Computed values

| crystal | space group | system | functional | remark | atomic volume [Å³/atom] | lab value |
|---|---|---|---|---|---|---|
| SrMg3SnN4 | Cm, #8 | +0.75% biaxial strain in the (001) plane | rMS-RPBEl | - | 14.7 | - |
| Pt2Si | I4/mmm | - | HSE06 hybrid DFT | - | 15.3 | volume = 15.49 Å³/atom (diffraction) |
| LuAlB2O6 | R-3, #148 | - | TM | - | 9.5 | - |
| K2PbGeBr6 | R3, #146 | at 3 GPa | MS-B86bl | - | 32.9 | - |
| cuprite copper(I) oxide | - | - | DFT (PBEsol) | - | 12.5 | volume = 12.97 Å³/atom (diffraction) |
| InGa3N4 | R3m | - | DFT (PBEsol) | - | 12.4 | - |
| Sc6AlGaN2 | Fm-3m, #225 | - | HISS+SOC | - | 16.7 | - |
| Sr2AgZn | P4/mmm, #123 | - | SG4 | - | 28.6 | - |
| Pb2SrS3 | Immm | - | DFT (PBEsol) | - | 26.1 | - |
| Ti2TaMoNb2C6 | C2, #5 | -0.5% biaxial strain in the (001) plane | r2SCAN meta-GGA | - | 10.6 | - |
| In3Ga2As4P | Cm | - | r2SCAN meta-GGA | - | 25.5 | - |
| TiSi5C6 | P3m1, #156 | - | PET-OMAD-S (machine-learned potential) | - | 10.8 | - |
| CaCdSn3O8 | Cm, #8 | - | MACE-MPA-0+D3(BJ) (machine-learned potential) | - | 13.9 | - |
| Hf2ThO3I6 | Cm, #8 | - | HSE06+D3(BJ) | - | 24.2 | - |
| CsK2Cu3As2 | R-3m | at 4 GPa | PBEsol+D3 | - | 21.6 | - |
| CoIrSb2Te2 | P21, #4 | - | HSE06 hybrid DFT | - | 21.0 | - |
| ZrAu | Cmcm, #63 | - | HSE06 hybrid DFT | - | 20.3 | - |
| Eu2Co4AsP3 | Amm2 | - | r2SCAN meta-GGA | doubtful: it relaxed to a cell whose proportions differ from the given one's by over 8% | 15.8 | - |
| CsRbSbF5 | Amm2, #38 | -0.8% biaxial strain in the (100) plane | optB88-vdW | - | 20.2 | - |
| kesterite Cu2ZnGeTe4 | - | -1.5% biaxial strain in the (001) plane | MACE-MPA-0 (machine-learned potential) | - | 28.0 | - |
| WGe2 | I4/mmm | +2% biaxial strain in the (001) plane | HSE06 hybrid DFT | - | 15.4 | - |
| PbGe | Imm2, #44 | - | r2SCAN meta-GGA | - | 31.7 | - |
| SiCl2 | Pnma | - | rev-vdW-DF2 | - | 27.1 | SiCl2 (C2/c): volume = 30.35 Å³/atom (293 K, diffraction) |
| Mn4Rh4Bi3Sb | P-43m, #215 | - | DFT (PBEsol) | - | 19.2 | - |
| LiCd2GaTe4 | I-42m | - | DFT (PBEsol) | - | 31.7 | - |
| Ti3WAl2 | P4/mmm | - | HSE12s | - | 16.0 | - |
| Cu2MnSiSe2Te2 | Fmm2, #42 | - | HISS | - | 24.7 | - |
| chalcopyrite ZnGeSb2 | I-42d | -1.5% biaxial strain in the (001) plane | PET-OMAD-S (machine-learned potential) | - | 27.7 | - |
| TiTaWAl | F-43m, #216 | - | r2SCAN meta-GGA | - | 16.4 | - |
| SrSn2As2 | C2/m, #12 | - | r2SCAN+rVV10 | - | 27.5 | SrSn2As2 (R3m): volume = 27.27 Å³/atom (diffraction) |
| polonium dioxide | Fm-3m, #225 | +1% biaxial strain in the (001) plane | PET-MAD-S 1.6+D3(BJ) (machine-learned potential) | - | 13.6 | unstrained PoO2 (Fm-3m): volume = 14.93 Å³/atom (diffraction) |
| CaLa2Ga3 | P4/mmm | - | DFT (PBEsol) | - | 24.9 | - |